triclinic Sr₈Cr₇WO₃₂ (No. 1) by evGW0 => calculated band gap 5.82 eV
orthorhombic TiWB (No. 63) by DFT-r2SCAN => volume 12.2 Å³/atom
monoclinic SrGa₂As₂ (No. 10) by r2SCAN+rVV10 => volume 24.1 Å³/atom
tetragonal SrCu₂O₂ (No. 141) by r2SCANh => formation energy -1.55 eV/atom
BaPd3Cu2 (P6/mmm), face: (0 0 1) by DFT-r2SCAN => share of the equilibrium shape on {0001} 3 %
Tb2Ir2Ge (C2/c) by DFT-r2SCAN => density 12.81 g/cm³, energy above competing phases 3 meV/atom, states at Fermi level 0.61 per eV per atom
triclinic Zr₅C₄ (No. 2) by DFT-r2SCAN => formation energy -0.96 eV/atom
BeO (P42/mnm), (100) surface, atoms: as cut by r2SCAN+rVV10 => semilocal ionisation energy 6.31 eV, semilocal electron affinity -1.69 eV [experimental value: BeO (P63mc): electron affinity = 1.5 eV]
Cu2GeTeSe2 (Imm2) by DFT-HSE06 => calculated least direct gap 0.62 eV, calculated band gap with spin-orbit coupling 0.40 eV
DyRu2P2 (I4/mmm) by a learned potential, on slabs that it relaxed and DFT didn't => mean surface energy of the equilibrium shape, from slabs that a learned potential relaxed and DFT didn't 1.94 J/m², share of the equilibrium shape on its main form of face, from slabs that a learned potential relaxed and DFT didn't 29 %, flatness of the equilibrium shape, from slabs that a learned potential relaxed and DFT didn't 1.424, elongation of the equilibrium shape, from slabs that a learned potential relaxed and DFT didn't 1, sphericity of the equilibrium shape, from slabs that a learned potential relaxed and DFT didn't 0.94
rhombohedral ordered Mg₀.₈Zn₀.₂Se (No. 160), Au-for-Zn substitution by r2SCAN+rVV10, against HSE06's band edges => defect's acceptor level, above the valence-band top 1.51 eV, defect's deepest level, from the nearer band edge 1.51 eV
orthorhombic Co₃Pd₅ (No. 65) by DFT-r2SCAN => calculated band gap 0.00 eV
YZrSn (P4/nmm) by DFT-PBEsol => magnetic moment 0.00 μB/atom
triclinic Co₁₃Pd₂ (No. 2) by DFT-r2SCAN => shear modulus 81 GPa, Young's modulus 214 GPa
triclinic Bi₁₁In₂₀MoSe₄₈ (No. 1) by r2SCAN+rVV10 (remark: with spin-orbit coupling) => energy above competing phases 106 meV/atom
MnO2 (I4/m), (110) surface by r2SCAN+U+rVV10 => semilocal ionisation energy 8.08 eV, semilocal electron affinity 6.19 eV [experimental value: MnO2 (β, P42/mnm): electron affinity = 5.29 eV (pyrolytic, n-type, high vacuum after heat treatment)]
triclinic Y₂₄Cu₇FeO₄₈ (No. 2) by r2SCAN+U => formation energy -3.15 eV/atom
V5Ge (P42/mmc) by revTPSS => magnetic moment 0.00 μB/atom
rhombohedral BiAl₅₃N₅₄ (No. 146), nonmagnetic calculation by DFT-r2SCAN => formation energy -1.56 eV/atom
Ru2Ge3 (P-4c2) by DFT-r2SCAN => volume 15.3 Å³/atom [experimental value: volume = 14.76 Å³/atom (diffraction)]
monoclinic ZrTaSe₄ (001) (No. 10) by r2SCAN+rVV10 => surface energy 0.19 J/m2
cubic Na₃Os₄O₁₂ (No. 204) by DFT-r2SCAN => formation energy -1.35 eV/atom
ZrNi2Ge3 (I4/mmm), dilute Ga solute by DFT-r2SCAN => heat of solution of Ga -0.47 eV, heat of solution of Ga at saturation -0.11 eV, change of volume by one atom of Ga -0.1 Å³, excess of the heat at saturation over that from the element 0.36 eV
Ag2GaTe3 (Cc), (021) surface by DFT-r2SCAN => surface energy 0.28 J/m2